Nb2Ti3Mn in R-3m; HSE06; V/N 16 Å3/atom
SrIn4 in I4/mmm; r2SCAN+rVV10; V/N 29 Å3/atom
K2CdBrCl3 in Cm; PET-OMAD-S (machine-learned potential); V/N 28 Å3/atom
Hf2IrSi2 in Immm; r²SCAN; V/N 16 Å3/atom
FrCs3Br4 in Cmmm; r2SCAN+D3(BJ)-ATM; V/N 49 Å3/atom
Rb2Li2PbO4 in C2/m; r²SCAN; V/N 14 Å3/atom
BiSI in C2/m; MACE-MPA-0+D3(BJ) (machine-learned potential); V/N 30 Å3/atom; vs measured: BiSI (Pnma): volume = 29.62 Å³/atom (diffraction)
Ba2MgAl2As4 in C2/m; PET-OMAD-S (machine-learned potential); V/N 25 Å3/atom